ortho-II Ba4Y2Cu6O13: theory against experiment

### Volume
| source | value | notes |
|---|---|---|
| r²SCAN | 13.92 Å³/atom | calculated |
| expt. | 14.02 Å³/atom | diffraction |
| expt. | 13.92 Å³/atom | diffraction |